Benchmark for Tl2Ba2CuO6 (Cmce)

Volume: calculated: PET-MAD-S 1.6 (machine-learned potential) 16.01 Å³/atom; r²SCAN+U 16.15 Å³/atom; r²SCAN 16.06 Å³/atom; PBE+D3 16.61 Å³/atom; PBE 16.67 Å³/atom | measured: 15.87 Å³/atom (diffraction)